SrCr2Co6P5 (Pmmn) by DFT-PBE => volume 12.8 Å³ per atom
TlScS₂ (P6₃/mmc, #194), +2.4% (101̄0) biaxial strain by TPSS => mean electron mass 1.27 electron masses
CuPdCoFe (Pmmm, #47) by PET-OMat-S (machine-learned potential) => energy of formation 0.04 eV per atom
NbVS₄, atomically thin sheet, +4% equibiaxial in-plane strain by DFT (LDA) => mean distance to the nearest neighbour 2.385 Å, height between the outermost atoms 2.990 Å, shortest distance from V to its first shell of neighbours 2.365 Å, longest distance from V to its first shell of neighbours 2.382 Å
scandium orthoniobate (P2₁/c, #14) by DFT-PBEsol => energy of formation -3.04 eV per atom
BeCd₃S₃Se (R3m, #160) by WC => calculated band gap 1.37 eV
hexagonal La2O3 (P-3m1), +0.75% biaxial strain in the (10-10) plane by DFT-PBEsol => volume 16.0 Å³ per atom [measured: unstrained La2O3 (Ia-3): volume 18.62 Å³/atom (diffraction)]
gallium monoarsenide by GW (G₀W₀@PBE) => calculated band gap 0.94 eV [measured: band gap 1.43 eV (sphalerite, at Γ)]
SiSeH₂ (P4/mmm, #123) by rev-vdW-DF2 => density of states within about 0.2 eV of the Fermi level 0.341 states/eV per atom, mean Fermi velocity 6.781 10⁵ m/s
CuCNTe (R3m) by DFT-r2SCAN => hole mass (harmonic mean over directions) 0.334 m_e
CdPb₃Se₂Te₂ (R3m, #160), applied [112̄0]–[11̄00] shear of +2.25% by DFT-PBE => calculated band gap 0.63 eV
NiCoB (Ima2, #46), under biaxial strain of +1.6% in the (001) plane, other dimensions fixed by DFT-PBEsol => mean distance to the nearest neighbour 2.116 Å, shortest distance from Co to its first shell of neighbours 2.111 Å, longest distance from Co to its first shell of neighbours 2.716 Å
InSc₂YN₄ (P2/m, #10), under uniaxial strain of +1% in the [001] direction by PET-MAD-S 1.6 (machine-learned potential) => energy relative to the unstrained cell 1.225 meV/atom, uniaxial stress, positive in tension 3.043 GPa
Ga₂In₄P₃As₃ (Cm, #8), +3% (001) biaxial strain by PET-OMat-S+D3(BJ) (machine-learned potential) => energy relative to the unstrained cell 17.38 meV/atom, mean in-plane stress, positive in tension 3.559 GPa
Na2MnO3 (C2/m) by DFT-PBE (remark: not the ground state) => largest spin moment on one atom 2.801 μB
NbPb₂ScO₆ (Amm2, #38), -4.5% (100) biaxial strain by DFT-r2SCAN (remark: doubtful) => hole mass (harmonic mean over directions) 0.720 m_e
Hf₂CSi (R3̄m, #166) by MACE-MPA-0 (machine-learned potential) => volume 15.6 Å³ per atom
Ga₃NPAs (Cm, #8), -2% (001) biaxial strain by DFT-PBEsol => density of states within about 0.2 eV of the Fermi level 0.029 states/eV per atom, energy relative to the unstrained cell 8.028 meV/atom, mean in-plane stress, positive in tension -3.683 GPa
B2 RuNb (Pm3̄m, #221) by DFT-PBEsol => density 10.43 g/cm³, mean distance to the nearest neighbour 2.717 Å, lattice constant a 3.137 Å, mean distance from the Nb site to its 8 nearest neighbours 2.717 Å [measured: a = 3.176 Å (β austenite, B2, high-temperature phase)]
Bi₆Cd₈NaCs (Pmmm, #47), +0.75% (001) biaxial strain by PET-OMat-S (machine-learned potential) => energy relative to the unstrained cell 0.222 meV/atom, mean in-plane stress, positive in tension 0.140 GPa
Cu₂CsI₃ (Cmcm, #63), +0.75% (010) biaxial strain by DFT-r2SCAN => lattice constant a 11.51 Å, lattice constant b 13.76 Å, lattice constant c 5.553 Å, density 4.840 g/cm³, mean distance to the nearest neighbour 2.831 Å, shortest distance from Cs to its first shell of neighbours 3.881 Å [measured: Cu2CsI3 (Cmcm): a = 10.548, b = 13.172, c = 6.097 Å (diffraction, on the paper's own axes); unstrained Cu2CsI3 (Cmcm): density 5.01 g/cm³ (single crystal)]
Al5Co3 (Im-3m) by r²SCAN+rVV10 => net moment 0.23 μB per atom
CdKI₃ (Pm3̄m, #221), P = 2 GPa by DFT-r2SCAN => volume 38.9 Å³ per atom
TiZr₂S₃Se₃ (P3m1, #156) by optB88-vdW (remark: doubtful: the gap is so narrow that the bands may be inverted) => mean electron mass 0.81 electron masses